Calculated properties

Crystal	Symmetry	System	Theory	Remark	Result	experiment
sinoite (Si2N2O)	-	(010) surface plane, 8.3 Å film	PBE	-	electron affinity 3.55 eV	-
MgCd2Zn3O6	-	(10-10) film, about 10 Å thick ({11-20} on the underlying hexagonal axes), with Hg for the outermost Cd	PBE	-	ionization potential 6.02 eV	-
Zn2PBr	P3m1, No. 156	sheet, 4 layers	PBE+D3(BJ)	-	cleavage energy 0.33 J/m2	-
GaAl2N3	Pm, No. 6	indium replacing gallium (In_Ga) (site 1 of 2), 1 in 4	HSE06@PBE	-	computed widest gap near the Fermi level 3.780 eV; computed gap between filled and empty levels 3.780 eV	GaAl2N3 (alloy, P63mc): band gap = 4.87 eV (film, optical transmittance and reflectance)
WMoSTe3	P-3m1	neutral W-on-Te antisite (site 1 of 3), 36-atom cell	rev-vdW-DF2	-	mean outward shift of the defect site's first shell of neighbours -0.203 Å; largest shift of a host atom 0.205 Å	-
Ba4GeBr4	P-43m, No. 215	sulfur replacing bromine (S_Br) (site 2 of 2), 25% S	HSE06+D3(BJ)	-	computed widest gap near the Fermi level 0.696 eV; computed gap between filled and empty levels 0.696 eV; net spin moment of the cell 1 μB; largest spin moment on one atom 0.275 μB	-
wurtzite GaP(10-10) surface	-	6.6 Å film	GLLB-SC	-	computed smallest direct gap 2.634 eV	GaP (P63mc): band gap = 2.19 eV (nanostructure, film, 10 K, photoluminescence excitation)
KTlCl2	P-3m1	(10-10) surface, 11.2 Å film	PBE+D4	-	ionization potential 6.04 eV	-
Sr2PdO3	Immm	neutral Pd interstitial, 30-atom cell	r2SCAN	-	computed widest gap near the Fermi level 0.215 eV; computed gap between filled and empty levels 0.215 eV	-
epsilon-Ti2N	P42/mnm	(001) surface, 7.5 Å film	LDA	doubtful: it includes the strain energy of another functional's geometry	surface energy 3.19 J/m2	-
B2 GdCd(110) surface	-	21.0 Å film	PBEsol	-	work function 3.48 eV	-
Cu3Au-type TiPt3(111) surface	-	13.5 Å film	optB88-vdW	-	density of states within about 0.2 eV of the Fermi level 0.409 states/eV per atom	-
GeSiO4	Cmmm	(010) surface, 6.2 Å film	PBE0@PBE	-	electron affinity 4.76 eV	-
alpha-Si3N4	-	oxygen replacing nitrogen (O_N) (site 3 of 4), 1 in 16	PBEsol	doubtful: it includes the strain energy of another functional's geometry	substitution energy 1.05 eV	-
B1 NaF	-	-	PW91	-	shear modulus (Hill average) 30.98 GPa; Young's modulus (Hill average) 76.48 GPa; elastic constant C11 98.09 GPa; elastic constant C12 22.93 GPa; elastic constant C44 27.22 GPa; Poisson's ratio (Hill average) 0.234	shear modulus = 31.4 GPa (298 K, ultrasonic pulse superposition), Young's modulus = 77 GPa (cubic, polycrystal, 293 K), C11 = 97 GPa (NaCl type, single crystal, 300 K), C12 = 23.8 GPa (cubic, single crystal), C44 = 28.1 GPa (cubic, single crystal, 298 K), Poisson's ratio = 0.24 (cubic, 293 K, polycrystal average from single-crystal data)
Nb	-	-	PBEsol	-	volume 17.5 Å³/atom	volume = 18.07 Å³/atom (diffraction)